* Al (Im-3m): PBEsol+D3(BJ) (remark: doubtful) ⟨v_F⟩ 16.23 10⁵ m/s
* Hf5Al2C3 (R-3m): DFT (PBEsol) formation energy per atom -0.82 eV atom⁻¹
* cubic Sn (Fm-3m): MACE-MPA-0 (machine-learned potential) V/N 27.5 Å³ per atom [measured: Sn (I41/amd): volume = 27.06 Å³/atom (298 K, diffraction)]
* orthorhombic ZrTi2Cd2Sn2 (Fmmm): DFT (PBEsol) electronic density of states near the Fermi level (within about 0.2 eV) 0.796 states/eV per atom
* hexagonal HfGa (P-6m2): DFT (PBE) min. optical phonon freq. at Γ (imag. as negative) 88.31 cm⁻¹
* rhombohedral K2MnNiF6 (R3m): PBE+U net spin moment 0.20 μB/atom
* orthorhombic Cu3Al (Pmmm): EAM (force field) (remark: doubtful: it relaxed to a cell whose proportions differ from the given one's by over 8%) V/N 12.3 Å³ per atom
* CdTe, +1% [001] uniaxial strain: Stillinger-Weber (force field) energy difference ΔE with respect to the unstrained lattice 0.346 meV per atom, tension-positive uniaxial stress 0.324 GPa
* hexagonal V4InC3 (P63/mmc): TPSS (remark: doubtful: it includes the strain energy of another functional's geometry) formation energy per atom -0.53 eV atom⁻¹
* cubic Sr2TiMnO6 (Fm-3m), -2.4% biaxial strain parallel to (001): DFT-LDA (remark: doubtful) hole effective mass (harmonic mean over directions) 4.180 m₀, energy difference ΔE with respect to the unstrained lattice 17.38 meV per atom
* IrBr3, nanosheet: HSEsol ionization potential (IP) 6.68 eV
* rhombohedral ordered InP0.5As0.5 (R3m), -1.5% biaxial strain parallel to (0001): DFT (PBEsol) energy difference ΔE with respect to the unstrained lattice 4.925 meV per atom, ⟨σ_∥⟩ (tension positive) -1.976 GPa